DFT results

| compound | symmetry | system | lab value | functional | remark | result |
|---|---|---|---|---|---|---|
| BN | Fmm2 | sheet, 2 layers | BN (hexagonal (h-BN), P63/mmc): smallest direct gap 6.45 eV (film, doped, 300 K, photocurrent excitation spectroscopy) | rev-vdW-DF2 | - | theoretical min. direct gap 4.347 eV |
| InGa₆AlN₈ | Pm, #6 | - | - | PBEsol | - | lattice parameter along the a axis 5.225 Å; b 3.210 Å; c-axis lattice parameter 11.18 Å; ∠(a, c) of the conventional cell 90.12 ° |
| V₃RuCo₂Si₃ | Imm2, #44 | - | - | PBEsol | - | density of states N(E) averaged over approximately EF ± 0.2 eV 0.521 states/eV per atom |
| PdSi | P2₁3, #198 | gallium at the silicon position, substitution level 1/16 | - | PBE | - | density of states N(E) averaged over approximately EF ± 0.4 eV 0.380 states/eV per atom |
| SrCaTi2O6 | I-42m | (100) surface, 5.4 Å film | - | PBEsol | - | electron affinity χ 2.44 eV |
| InGa₂As₃ | I4̄m2, #119 | (100) surface, thickness t = 4.2 Å | - | RPBE | - | electron affinity χ 3.53 eV |
| Rb2NiTe2 | C2/m | P substituting for Te, 1 in 14 | - | PBE | - | lattice parameter along the a axis 9.027 Å; b 10.87 Å; c-axis lattice parameter 3.901 Å; average distance from the impurity site to the 2 nearest atoms 2.220 Å; atomic volume change ΔΩ/Ω0 -1.037 % |
| Hf2GeSiO8 | I-4 | - | - | PBE | doubtful: it includes the strain energy of another functional's geometry | formation enthalpy -2.79 eV/atom |
| MgCuO₃ | R3̄, #148 | (0001) surface, thickness t = 4.6 Å | - | r²SCAN | - | surface energy 1.17 J/m^2 |
| HfVSi2Ge2 | F222 | - | - | PBEsol | - | density of states N(E) averaged over approximately EF ± 0.4 eV 0.351 states/eV per atom; excess enthalpy over a mechanical mixture of F222 VSiGe and F222 HfSiGe 54.76 meV per atom |
| TiMo | P2₁/m, #11 | (001) surface, thickness t = 10.1 Å | - | PBE | - | density of states N(E) averaged over approximately EF ± 0.2 eV 1.334 states/eV per atom |
| TlVC2 | R3m | neutral C vacancy (3-fold site), 28-atom cell | - | PBE | doubtful: the moment doesn't fit the electron count, so bands are partly filled on this k-mesh | theoretical E_LUMO − E_HOMO 0.000 eV; theoretical widest band gap in the vicinity of the Fermi level 0.215 eV |